Within r²SCAN+SOC, BaIrP (space group Cmce) is found to have a theoretical band-gap energy of 0.0 eV.
Within HISS, BaScAgS2Se(110) surface (space group Cmcm) (7.7 Å film) (remark: doubtful: it includes the strain energy of another functional's geometry) is found to have an E_surf of 0.4 J m-2.
LaCuO2 (space group P63/mmc) was studied in r²SCAN, where its lattice constant a equals 3.843 Å and its c lattice constant equals 11.30 Å.
Within HISS, half-Heusler HfPtPb(110) surface (space group F-43m) (11.3 Å film) (remark: doubtful: it includes the strain energy of another functional's geometry) is found to have an E_surf of 1.8 J m-2.
Within r²SCAN, Pb(Ga) in SrAg3Ga2 (space group P6/mmm) (1 in 12) is found to have a mean density of states in a window of roughly ±0.4 eV centred on EF of 0.431 states/eV per atom.
Zr2TaC2N(11-20) surface (space group P3m1) (4.8 Å film) was studied in MS-PBEl (remark: doubtful: it includes the strain energy of another functional's geometry), where its E_surf equals 3.0 J m-2.
Within PBEsol+SOC, CaMnF6 (space group P312) is found to have a maximum atom-resolved spin moment of 2.683 μB and a maximum magnitude of the site-projected orbital moment of 0.024 μB.
Ba3In2O4S2(101) surface (space group I4/mmm) (8.4 Å film) was studied in HSE, where its theoretical band-gap energy equals 1.6 eV.
Within r²SCAN+rVV10, BaNbP2O8 (space group P-3m1) is found to have a mean density of states in a window of roughly ±0.4 eV centred on EF of 0.383 states/eV per atom.
Within OFR2, a thin film exposing the (110) face of MgRu2Al3 (about 9 Å thick (on the ordered crystal's own axes), with Ga for the outermost Al) is found to have a workfunction of 4.3 eV.
The (111) surface of Cs2WBr6 (space group Fm-3m) (18.3 Å film) was studied in GGA-PBEsol, where its mean density of states in a window of roughly ±0.2 eV centred on EF equals 1.272 states/eV per atom.
Cu(Al) (site 2 of 2) in rhombohedral Al4C3 (space group R-3m) (1 in 16) was studied in DD-PBE0 (remark: doubtful: the moment doesn't fit the electron count, so bands are partly filled on this k-mesh), where its theoretical widest band gap in the vicinity of the Fermi level equals 2.024 eV, its theoretical HOMO-LUMO gap equals 0.000 eV, its total spin moment ms of the cell equals 1.49 μB and its maximum atom-resolved spin moment equals 0.250 μB. In the lab, undoped Al4C3 (R-3m) shows a band gap of 2.3 eV (single crystal, optical absorption).
The (11-20) surface of RaWF6 (space group R-3m) (7.6 Å film) was studied in r²SCAN+SOC (remark: doubtful: the gap is so narrow that the bands may be crossed or inverted), where its theoretical minimum direct energy gap equals 0.106 eV.
Within r²SCAN, Se(Sn) in SrSnO3 (space group Imma) (1 in 6) is found to have a theoretical widest band gap in the vicinity of the Fermi level of 2.096 eV and a theoretical HOMO-LUMO gap of 2.096 eV. In experiments on undoped SrSnO3 (Pnma), the band gap is 4.0 eV (approximate value).
Ga(Sn) in HgSnBi2 (space group Fm-3m) (1 in 8) was studied in DFT-LDA, where its mean density of states in a window of roughly ±0.4 eV centred on EF equals 0.592 states/eV per atom.
Sc2Ni3Si(10-10) surface (space group P63/mmc) (12.8 Å film) was studied in SOGGA, where its workfunction equals 3.6 eV.
Sc4PtCu2Ga(10-10) surface (space group R-3m) (6.6 Å film) was studied in HSE, where its workfunction equals 3.4 eV.
Within DFT-LDA, RbUAuTe3 (space group Cmcm) (remark: doubtful: it includes the strain energy of another functional's geometry) is found to have a formation energy from the elements of -0.6 eV atom⁻¹.
Within DFT-LDA, Ga2Si2O7(010) surface (space group P21/c) (14.1 Å film) is found to have a CBM depth below vacuum of 5.3 eV.
Within r²SCAN, Y2Ni4AuAs3 (space group P-4m2) is found to have a mean density of states in a window of roughly ±0.4 eV centred on EF of 0.572 states/eV per atom.
Within HISS+SOC, Sb2OS2(100) surface (space group Cmc21) (5.8 Å film) (remark: doubtful: the cells may differ in a second way, such as a distortion that only some of them made, so their differences needn't come from the stated change) is found to have a CBM depth below vacuum of 4.1 eV.
Within PBEsol+U, InMnVF6(11-20) surface (space group P312) (5.5 Å film) is found to have a magnetic moment per atom of 0.8 μB per atom.
Within PET-MAD-S 1.6 (machine-learned potential), Na3CuHg2Ge2S8 (space group C2) is found to have a S-wave velocity of the polycrystalline material of 1.710 km/s and an elastic-constant Debye temperature TD of 200.2 K.
CuMoO4(110) surface (space group Cmcm) (9.6 Å film) was studied in r²SCAN+rVV10, where its E_surf equals 2.4 J m-2.
Within BEEF-vdW, Ca3Tl4Al2 (space group C2/m) is found to have a reflectance at 589 nm of 65.45 %, a 589 nm refractive index of 2.811, an absorption index k at 589 nm of 4.245, a 193 nm refractive index of 0.470 and an absorption index k at 193 nm of 1.734.
Within GGA-PBEsol, Co3Pt4Ni2 (space group C2/m) is found to have a magnetic moment per atom of 0.9 μB per atom.
Within DFT-LDA, TaSn2 (space group Fddd) is found to have a mean density of states in a window of roughly ±0.4 eV centred on EF of 0.514 states/eV per atom.
Within r²SCAN+rVV10, Fe5Co4Ni(101) surface (space group P4/m) (10.3 Å film) is found to have a theoretical band-gap energy of 0.0 eV.
Ni5Ga2Sb(100) surface (space group I4/mmm) (7.5 Å film) was studied in HSE, where its workfunction equals 4.6 eV.
CsAcS2(11-20) surface (space group R3m) (4.4 Å film) was studied in HSE, where its theoretical band-gap energy equals 3.3 eV.
BaAg2SiSTe3 (space group P1) was studied in DFT-LDA, where its theoretical widest band gap in the vicinity of the Fermi level equals 0.577 eV and its theoretical HOMO-LUMO gap equals 0.577 eV.
A neutral Nb vacancy in MgNbPt2 (space group P4/mmm) (32-atom cell, from the pure elements) was studied in r²SCAN (remark: doubtful), where its defect formation energy equals 2.7 eV.